DFT results

Formula; Symmetry; Case; Functional; Average volume per atom [Å^3/atom]; experiment
Fe2CoNi2; R-3m; -0.75% biaxial strain in the (0001) plane; MACE-MPA-0 (machine-learned potential); 11.3; -
Ag9InSn2; P-6m2, hexagonal; -2.4% equibiaxial strain in (11-20); GGA-PBE; 19.7; -
2H-InAs; -; -; r²SCAN; 28.5; InAs (F-43m): volume 27.79 Å³/atom (diffraction)
AlNbO4; Pbcn, orthorhombic; +2.4% equibiaxial strain in (001); SevenNet-0 (machine-learned potential); 10.6; -
AuSbTe2O8; P2, monoclinic; -; GGA-PBEsol; 14.9; -
Pb4SnS5; R-3m, rhombohedral; -; GGA-PBEsol; 25.3; -
ScAlN2; P4/mmm, tetragonal; -; SCAN; 10.0; -
CdCuO2; P-4m2, tetragonal; -; GGA-PBE; 12.2; -
Mg10ZnPb; P-62m, hexagonal; -; SevenNet-0 (machine-learned potential); 22.7; -
B2 TiCo; Pm-3m, cubic; -; GGA-PBE; 13.2; -
RuGe; Pm-3m, cubic; +1.2% [001] uniaxial strain; LDA; 13.3; -
TaWCN; P-6; -; GGA-PBEsol; 11.2; -
ScTaInC; P-3m1, trigonal; P3m1-ordered, unlike-pair fraction 0%; GGA-PBE; 17.1; -
hexagonal WO3; P6/mmm; at 8 GPa; SCAN; 14.4; WO3 (P6/mmm) at ambient pressure: volume 14.99 Å³/atom (diffraction)
1T-HfSe2; P-3m1, trigonal; -; PBE+D3(BJ); 24.2; -
HfVO4; P21/c, monoclinic; +1.6% [010] uniaxial strain; GGA-PBEsol; 11.0; -
InGaAl2O6; Cm, monoclinic; -; GGA-PBEsol; 10.9; -
PtCu; Amm2, orthorhombic; -; GGA-PBE; 14.8; -
orthorhombic ZnGeN2; Pna21; -1.2% biaxial strain in the (001) plane; GGA-PBE; 11.5; unstrained ZnGeN2 (Pna21): volume 11.40 Å³/atom (diffraction)
MgNb2S6; P42/mnm; -; SevenNet-0 (machine-learned potential); 21.6; -
CuInSSe; R3m, rhombohedral; +1% [11-20] uniaxial strain; PET-MAD-S 1.6 (machine-learned potential); 22.7; -
VO2; I4/mmm, tetragonal; -; GGA-PBEsol; 23.2; VO2 (P21/c): volume 9.84 Å³/atom (diffraction)
Sn5MgO6; P4mm; +0.75% biaxial strain in the (001) plane; LDA; 16.8; -
SnGeSi; Pmm2, orthorhombic; +1.5% [001] uniaxial strain; GFN1-xTB (tight binding); 26.1; -